CuIr7 (space group Fm-3m), ε_biax = -1% in the (001) plane
functional: optB88-vdW
D(E) averaged from about 0.2 eV below to about 0.2 eV above EF: 1.324 states/eV per atom

Ti2CrCoPt2Al2 (space group P4mm)
functional: PET-OMat-S (machine-learned potential)
V/N: 14.1 A^3/atom

YGaCu2O2Se2 (space group P4mm)
functional: HSE06
calculated bandgap energy: 0.00 eV

Ce2CuAuO2S2 (space group P2_1/m), lattice fixed to that of Ce2CuAgO2S2
functional: PBEsol
largest on-site spin moment: 0.610 μB

Sr2NiTaO6 (space group Fm-3m), AFM, alternating (001) planes
functional: HSE06
calculated bandgap energy: 0.00 eV

Ag2IrBr6 (space group Fm-3m), lattice fixed to that of K2IrBr6
functional: r²SCAN
mean distance to the closest neighbouring atom: 2.730 Å
average Ag-site bond length (12 nearest neighbors): 3.642 Å

AgGaSe2 (space group P4_2/m)
functional: rSCAN
V/N: 31.4 A^3/atom
lab value: AgGaSe2 (I-42d): volume 24.42 Å³/atom (diffraction)

SeO2 (space group Pmc2_1), ε_biax = -1.5% in the (100) plane
functional: r2SCAN+D3(BJ)
photon energy at which the absorption coefficient reaches 10 μm⁻¹: 4.445 eV
reflectance (589 nm): 14.01 %
index of refraction at 589 nm: 2.197
Im(ñ) at 589 nm: 0.000
index of refraction at 193 nm: 2.301
Im(ñ) at 193 nm: 1.390
lab value: unstrained SeO2 (P42/mbc): refractive index 1.76 (at 589 nm)

Cs4Ca4AsPSb2 (space group Aem2)
functional: r²SCAN
V/N: 40.1 A^3/atom

HfZrSnSe6 (space group P3m1)
functional: TPSS
calculated bandgap energy: 0.00 eV

YPdGa (space group P-62m), ε_biax = -2.4% in the (0001) plane
functional: AM05
remark: doubtful
D(E) averaged from about 0.2 eV below to about 0.2 eV above EF: 0.688 states/eV per atom

CaYB2S6 (space group R-3), at p = 1 GPa
functional: r²SCAN
unit cell dimension a: 6.143 Å
c: 20.52 Å
D_calc: 2.547 g/cm³
mean distance to the closest neighbouring atom: 1.997 Å
shortest Ca nearest-neighbour distance: 2.813 Å
maximum first-shell bond length around calcium: 2.813 Å

Heusler NbCo2Sn
functional: PBEsol
remark: doubtful: two programs disagree under PBEsol
Im(ñ) at 589 nm: 2.821

Hf2ZrGe2 (space group P4/mbm)
functional: PBEsol
D(E) averaged from about 0.2 eV below to about 0.2 eV above EF: 0.718 states/eV per atom

CaMnSb2 (space group P4/nmm), ε_biax = -1.5% in the (001) plane
functional: r²SCAN
V/N: 25.6 A^3/atom

In2CdTe2 (space group P2_1/m)
functional: PET-OMat-S (machine-learned potential)
V/N: 31.9 A^3/atom

Mn2NiGaN (space group P4/mmm)
functional: MACE-MPA-0 (machine-learned potential)
lowest zone-centre optic mode frequency (negative when imaginary): 56.68 1/cm

TiTa5NiPt (space group Pmm2)
functional: HSE06
V/N: 16.5 A^3/atom

WRu2Pt (space group Amm2), ε_biax = -1% in the (001) plane
functional: r²SCAN
maximum first-shell bond length around tungsten: 2.960 Å
strain along the (001) plane normal: 1.004 %

KCdCO3H (space group P-6m2)
functional: HSE06@PBE
calculated bandgap energy: 2.80 eV

Ca2Lu3ScO8 (space group Cm)
functional: MACE-MPA-0 (machine-learned potential)
remark: without LO-TO splitting
top zone-centre optical mode: 616 1/cm

LaCrO3 (space group R-3c), ε_biax = -1.5% in the (10-10) plane
functional: PBEsol
remark: doubtful
electron effective mass m*: 0.83 mₑ

Ba2SnOS3 (space group Immm)
functional: r²SCAN
ΘD (elastic): 289.8 K

MgHgZn2Te4 (space group Aem2)
functional: LDA
harmonic mean of the directional hole effective masses: 0.164 mₑ